Simulation summary

Rb2K4V2O7 in Pc
functional: PBE+U
lattice parameter a: 6.763 Å
lattice parameter b: 9.347 Å
c lattice constant: 11.45 Å
cell angle beta (conventional cell): 123.3 °

GeWO5 in Amm2, orthorhombic
functional: PBEsol
lattice parameter a: 3.694 Å
lattice parameter b: 3.730 Å
c lattice constant: 12.58 Å
density: 6.445 g/cm^3
mean NN distance: 1.857 Å

SnSi2CGe2 in P3m1, trigonal
functional: rev-vdW-DF2
lattice parameter a: 3.208 Å
c lattice constant: 12.32 Å
density: 5.023 g/cm^3
mean NN distance: 2.243 Å

BaSrAl7Ge in P4mm
functional: PBE
lattice parameter a: 4.563 Å
c lattice constant: 10.98 Å
density: 3.533 g/cm^3
mean NN distance: 2.821 Å

Sn2GeSiO8 in P2, monoclinic
functional: r2SCAN
lattice parameter a: 4.506 Å
lattice parameter b: 5.445 Å
c lattice constant: 4.908 Å
density: 6.436 g/cm^3
mean NN distance: 1.847 Å
cell angle beta (conventional cell): 93.02 °

Na11Li3Co2O9 (sodium lithium cobalt oxide) in P3, trigonal
functional: PBE+U
lattice parameter a: 6.593 Å
c lattice constant: 8.939 Å

Sr2BiTaO6 in Pmm2, at 2 GPa
functional: PBEsol
lattice parameter a: 3.957 Å
lattice parameter b: 7.698 Å
c lattice constant: 5.301 Å
density: 6.799 g/cm^3
mean NN distance: 2.084 Å
minimum first-shell coordination distance d_min of Sr: 2.368 Å

K2MnNiO3 (potassium manganese nickel oxide) in P212121, orthorhombic
functional: PBE+U
lattice parameter a: 6.489 Å
lattice parameter b: 6.559 Å
c lattice constant: 10.63 Å

intermetallic Fe2Co3Ni3 in Pmmm, orthorhombic, (001) biaxial strain, ε = +3%
functional: PBE
lattice parameter a: 3.627 Å
lattice parameter b: 3.648 Å
c lattice constant: 6.879 Å
density: 8.477 g/cm^3
mean NN distance: 2.494 Å
minimum first-shell coordination distance d_min of Ni: 2.487 Å

intermetallic Co2AgAu in P-6m2, hexagonal
functional: PBEsol
lattice parameter a: 2.712 Å
c lattice constant: 17.58 Å
density: 12.54 g/cm^3
mean NN distance: 2.696 Å
minimum first-shell coordination distance d_min of Co: 2.689 Å
maximum distance from Co to its first-shell neighbors: 2.712 Å

intermetallic PdNiAg2 in Pmmm, orthorhombic, magnetic moments reversed on every other (010) plane
functional: PBE
lattice parameter a: 2.799 Å
lattice parameter b: 3.949 Å
c lattice constant: 5.596 Å
density: 10.23 g/cm^3
mean NN distance: 2.747 Å

NbAsI in Cm, monoclinic, uniaxial strain ε = -1.5% along [100]
functional: PBE
lattice parameter a: 19.21 Å
lattice parameter b: 3.625 Å
c lattice constant: 6.690 Å
density: 6.303 g/cm^3
mean NN distance: 2.622 Å
minimum first-shell coordination distance d_min of Nb: 2.455 Å

In2Ga3N5 (indium gallium nitride) in C2, monoclinic
functional: PBEsol
lattice parameter a: 10.41 Å
lattice parameter b: 4.699 Å
c lattice constant: 7.374 Å
density: 6.566 g/cm^3
mean NN distance: 1.990 Å
cell angle beta (conventional cell): 134.5 °

Sn2SSe3 in P3m1, trigonal
functional: PBE+D3(BJ)
lattice parameter a: 3.801 Å
c lattice constant: 11.84 Å
density: 5.679 g/cm^3
mean NN distance: 2.689 Å

TiPtIr2Si4 in Pm, -3% uniaxial strain along [001]
functional: PBEsol
lattice parameter a: 5.442 Å
lattice parameter b: 3.637 Å
c lattice constant: 5.928 Å
density: 10.47 g/cm^3
mean NN distance: 2.420 Å
minimum first-shell coordination distance d_min of Ir: 2.358 Å

Pb6S5Se in C2/m, monoclinic, (001) biaxial strain, ε = -1.5%
functional: r2SCAN
lattice parameter a: 18.25 Å
lattice parameter b: 4.186 Å
c lattice constant: 8.584 Å
density: 7.692 g/cm^3
mean NN distance: 2.951 Å
minimum first-shell coordination distance d_min of Pb: 2.941 Å

Ba4PbTi5O15 (barium lead titanium oxide) in P4/mmm, tetragonal, (001) biaxial strain, ε = +2.25%
functional: PBE
lattice parameter a: 4.101 Å
c lattice constant: 19.73 Å
density: 6.187 g/cm^3
mean NN distance: 2.175 Å
minimum first-shell coordination distance d_min of Ba: 2.852 Å
maximum distance from Ba to its first-shell neighbors: 2.900 Å

intermetallic MnAuAl4 in I422, tetragonal, uniaxial strain ε = -0.75% along [001]
functional: PBE
lattice parameter a: 6.192 Å
c lattice constant: 5.126 Å
density: 6.079 g/cm^3
mean NN distance: 2.621 Å
minimum first-shell coordination distance d_min of Mn: 2.563 Å
maximum distance from Mn to its first-shell neighbors: 2.651 Å

orthorhombic tridymite (silica) in C2221, orthorhombic, (001) biaxial strain, ε = +1%
functional: PBE
lattice parameter a: 5.085 Å
lattice parameter b: 8.991 Å
c lattice constant: 8.408 Å
density: 2.076 g/cm^3
mean NN distance: 1.631 Å
minimum first-shell coordination distance d_min of O: 1.625 Å
observed: SiO2 (C2221): a = 5.034, b = 8.755, c = 8.212 Å (diffraction, on the paper's own axes); unstrained SiO2 (α-tridymite, C2221): density = 2.26 g/cm³ (natural mineral)

Ga2Al2SbAs3 in Cm, monoclinic, (010) biaxial strain, ε = +1.5%
functional: PBE
lattice parameter a: 13.94 Å
lattice parameter b: 4.111 Å
c lattice constant: 7.281 Å
density: 4.363 g/cm^3
mean NN distance: 2.528 Å
minimum first-shell coordination distance d_min of Ga: 2.494 Å

YScAlN3 in C2/m
functional: PBE
lattice parameter a: 10.55 Å
lattice parameter b: 3.219 Å
c lattice constant: 9.060 Å
density: 4.815 g/cm^3
mean NN distance: 2.162 Å
cell angle beta (conventional cell): 114.6 °

CoAg in Cmmm
functional: PBEsol
lattice parameter a: 2.789 Å
lattice parameter b: 4.410 Å
c lattice constant: 4.507 Å
density: 9.994 g/cm^3
mean NN distance: 2.609 Å

RbKFeF4 (rubidium potassium iron fluoride) in P4/mmm, tetragonal
functional: PBE+U
lattice parameter a: 4.270 Å
c lattice constant: 13.46 Å

CoMnBO4 in P21/c, monoclinic
functional: PBE+U
lattice parameter a: 3.234 Å
lattice parameter b: 9.372 Å
c lattice constant: 9.850 Å
cell angle beta (conventional cell): 108.4 °